## ordered Zr0.5Ti0.5Si0.5Ge0.5 in Pm, monoclinic
DFT-r2SCAN results
DOS near EF (about ±0.4 eV): 0.352 states/eV per atom

## BaMg2Bi2 in P-3m1
DFT-PBE results
remark: doubtful
computed band gap Eg: 0.4 eV

## matlockite-type BaFI in P4/nmm, tetragonal
DFT-PBEsol results
remark: doubtful
hole eff. mass (directional harmonic avg.): 0.867 m_e

## Ru2ZnGe in P4/mmm
DFT-PBEsol results
formation energy per atom: -0.1 eV/atom

## bismuth(III) selenide (Bi2Se3), nanosheet, two layers, turned 180°, Se over Bi
PBE+D4 results
electron affinity χ: 5.1 eV

## ordered Ge0.5Sn0.5S0.5Se0.5 in P4/mmm, tetragonal
LAK results
computed band gap Eg: 0.0 eV

## ordered Sn0.5Ge0.5S0.25Se0.75 in Pm, monoclinic, 4 + 4 superlattice
rev-vdW-DF2 results
mean Ge–neighbor distance (3 nearest neighbors): 2.593 Å
mean Sn–neighbor distance (3 nearest neighbors): 2.759 Å

## Ta2Zr2C2PN in P4/mmm, tetragonal, 3 + 3 superlattice
LAK results
computed band gap Eg: 0.0 eV

## L10 FePt
MS2 results
net magnetization: 1.7 μB per atom
observed: net moment 1.7 μB/atom

## In2Al2As2BiSb in Pmm2, orthorhombic, 2 + 2 superlattice
DFT-PBEsol results
volume per atom: 29 Å³/atom

## MoSSe, sheet, two layers, parallel, S over Se
DFT (LDA) results
bilayer binding energy: 0.160 J m-2

## SnSi2 in Imma, orthorhombic
GFN1-xTB (tight binding) results
volume per atom: 25 Å³/atom

## niobium disulphide (NbS2), nanosheet, two layers, turned 180°, S over Nb
vdW-DF-cx results
DOS near EF (about ±0.2 eV): 0.844 states/eV per atom

## CdHgZnSe3 in P3m1
DFT-PBE results
volume per atom: 28 Å³/atom

## CrNF in Cmmm
DFT-HSE06 results
net magnetization: 0.7 μB per atom

## ordered Cd0.5Hg0.5S in Pca21, orthorhombic, 2 + 2 superlattice
Stillinger-Weber (force field) results
volume per atom: 25 Å³/atom

## Sn3HfSe4S4 in Cm, monoclinic, 2 + 2 superlattice
PBE+D3(BJ) results
remark: doubtful
DOS near EF (about ±0.4 eV): 0.122 states/eV per atom

## LiGaSeS in P2/m, 1 + 1 superlattice
DFT-PBEsol results
volume per atom: 18 Å³/atom

## wurtzite cadmium sulphide
PET-MAD-S 1.6 (machine-learned potential) results
volume per atom: 25 Å³/atom
observed: volume 25.12 Å³/atom (diffraction)

## ZrSSe, nanosheet, two layers, turned 180°, S over Zr
PBE+D3(BJ) results
computed minimum direct band gap: 1.148 eV

## SnPb in P4/mmm, 1 + 1 superlattice
LAK results
ħω_p (directional average): 7.946 eV
in-plane Drude plasma frequency: 8.337 eV
bare c-axis plasma frequency ωp,c: 7.098 eV
bulk resistivity × MFP, directional mean: 9.972 10⁻¹⁶ Ω m²
in-plane ρλ product: 9.186 10⁻¹⁶ Ω m²
bulk resistivity × MFP, c direction: 12.03 10⁻¹⁶ Ω m²

## Co4NiPtCu2 in P2/m, 1 + 1 superlattice
DFT (LDA) results
net magnetization: 0.9 μB per atom

## tetragonal rutile vanadium dioxide
LDA+U results
net magnetization: 0.3 μB per atom

## MoWGe2Si2 in Aem2, 2 + 2 superlattice
DFT-PBEsol results
volume per atom: 14 Å³/atom